Computed values

At the r²SCAN+rVV10 level, a (010)-oriented surface of orthorhombic GaSeCl (Pnnm, orthorhombic) shows a valence band maximum below the vacuum level of 7.6 eV.
At the DD-r²SCANH with spin-orbit coupling level, β-GaSe (P63/mmc) shows a theoretical bandgap energy of 2.2 eV. Experiment gives it a band gap of 2.01 eV (295 K, photoluminescence peak).
At the r2SCAN meta-GGA level, SrSnS3 (Pnma) shows a G of 30 GPa and a Young's modulus of 76 GPa.
At the RPA on RPBE's orbitals, for r²SCAN's lowest face level, rhombohedral PdAlO2 (R-3m, rhombohedral) shows an E_surf (RPA) of 1.35 J/m^2.
According to r²SCAN+rVV10, rhombohedral LiBiSn3Te5 (R3m, rhombohedral) has a bulk modulus B of 36 GPa.
At the r2SCAN meta-GGA level, HgZnTe2 (P-4m2) shows a proportion of the equilibrium crystal habit covered by {001} faces of 12 %.
At the HSE06 hybrid DFT level, ZnV2O6 (C2/m) shows a volume per atom of 13 Å^3/atom. Measurements on ZnV2O6 (C2) find a volume of 11.07 Å³/atom (diffraction).
At the r2SCAN meta-GGA level, a (100)-oriented surface of triclinic AgAlSi3O8 (P-1, triclinic) shows a valence band maximum below the vacuum level of 6.5 eV.
According to r2SCAN meta-GGA, TaPd12In3 (P4/mmm) has a D_calc of 11.85 g/cc, an energy above the lowest-energy combination of other phases of 7 meV atom⁻¹, an E_coh per atom of 4.54 eV per atom and a density of states at the Fermi energy of 0.34 per eV per atom.
According to r2SCAN meta-GGA, interstitial Pd in Hf5Al3N (P63/mcm) has a binding energy of a single interstitial Pd atom of -0.74 eV, an effective volume of one added palladium atom of 16.9 Å³ and a change in total cell magnetisation on addition of one palladium atom of 0.00 μB.
At the r2SCAN meta-GGA level, monoclinic BiCd2SbO6 (P2_1, monoclinic) shows a heat of formation of -1.4 eV per atom.
According to r2SCAN meta-GGA, monoclinic La3Co2Ga3 (C2/m, monoclinic) has a volume per atom of 22 Å^3/atom.